{"formula": "Cu5Sn", "sg": "Cmmm", "case": "(100) surface, 3.8 Å film", "experiment": "bulk Cu5Sn (phase not stated): band gap = 0 eV (metallic, no gap)", "xc": "HSE06", "calculated energy band gap [eV]": 0.0}
{"formula": "ScPt₂In", "case": "slab model of the (110) surface, ~9 Å thick", "xc": "MS0", "calculated energy band gap [eV]": 0.0}
{"formula": "TiO₂", "sg": "P6₃/mmc, No. 194", "experiment": "TiO2 (anatase, I41/amd): band gap = 3.2 eV (bulk value)", "xc": "vdW-DF-C09", "calculated energy band gap [eV]": 3.4}
{"formula": "TaV2Pt", "sg": "Ama2", "xc": "AM05", "calculated energy band gap [eV]": 0.0}
{"formula": "VMnCoSi (110)", "sg": "F4̄3m, No. 216", "case": "t_film = 4.0 Å", "xc": "vdW-DF", "remark": "doubtful", "calculated energy band gap [eV]": 0.0}
{"formula": "Rh₂In₂Sn (101)", "sg": "P4/mbm, No. 127", "case": "t_film = 11.4 Å", "xc": "r2SCAN", "calculated energy band gap [eV]": 0.0}
{"formula": "TiPdNiSn (110)", "sg": "F4̄3m, No. 216", "case": "t_film = 4.4 Å", "xc": "HSE06", "calculated energy band gap [eV]": 0.0}
{"formula": "Cu₈Si (100)", "sg": "I4/mmm, No. 139", "case": "t_film = 11.3 Å", "xc": "HSE12", "calculated energy band gap [eV]": 0.0}
{"formula": "Sc4CS3", "sg": "I4/mmm", "case": "(100) surface, 12.6 Å film", "xc": "r2SCAN", "calculated energy band gap [eV]": 0.0}
{"formula": "Au₄Al (010)", "sg": "Cmmm, No. 65", "case": "t_film = 9.7 Å", "experiment": "bulk Au4Al (cubic): band gap = 0 eV (metallic, no gap)", "xc": "r2SCAN+SOC", "calculated energy band gap [eV]": 0.0}
{"formula": "CaPtCuGa₂", "sg": "P4/nmm, No. 129", "xc": "r2SCAN+SOC", "calculated energy band gap [eV]": 0.0}
{"formula": "Ti₂NiP (100)", "sg": "P2₁/m, No. 11", "case": "t_film = 9.1 Å", "xc": "r2SCAN", "calculated energy band gap [eV]": 0.0}
{"formula": "Pb2In3GaO8", "sg": "R-3m", "xc": "HSE06", "calculated energy band gap [eV]": 2.5}
{"formula": "Mo5Ag", "sg": "C2/m", "case": "(110) surface, 7.7 Å film", "xc": "HISS", "calculated energy band gap [eV]": 0.0}
{"formula": "Cs₃AgO", "sg": "P6₃/mmc, No. 194", "xc": "GW (G0W0@PBEsol)", "calculated energy band gap [eV]": 2.2}
{"formula": "Pb₂CdSe₂Te (010)", "sg": "Immm, No. 71", "case": "t_film = 6.1 Å", "xc": "HSE06", "calculated energy band gap [eV]": 1.2}
{"formula": "GeSi₅ (101̄1)", "sg": "R32, No. 155", "case": "H-passivated thin film, t = 11.1 Å", "xc": "PBEsol", "calculated energy band gap [eV]": 1.1}
{"formula": "Sr2V2O7", "sg": "C2/m", "experiment": "Sr2V2O7 (P-1): band gap = 2.97 eV (powder, UV-visible absorption edge)", "xc": "PBEsol", "calculated energy band gap [eV]": 3.3}
{"formula": "IrSbP", "sg": "P2₁/c, No. 14", "xc": "LDA", "calculated energy band gap [eV]": 0.9}
{"formula": "Sc2HfIn3", "sg": "P4/mmm", "case": "(110) surface, 4.5 Å film", "xc": "HSE06", "calculated energy band gap [eV]": 0.0}
{"formula": "Ni₃Au₂In₂ (0001)", "sg": "R3̄m, No. 166", "case": "t_film = 13.3 Å", "xc": "HSEsol", "calculated energy band gap [eV]": 0.0}
{"formula": "Pd₅Ag₃ (110)", "sg": "Fmmm, No. 69", "case": "t_film = 6.8 Å", "xc": "PBEsol", "calculated energy band gap [eV]": 0.0}
{"formula": "SrAu₂Sn₂ (010)", "sg": "P2₁/m, No. 11", "case": "t_film = 6.9 Å", "xc": "HSE06", "calculated energy band gap [eV]": 0.0}
{"formula": "Ir5Ni", "sg": "P4/mmm", "xc": "r2SCAN", "calculated energy band gap [eV]": 0.0}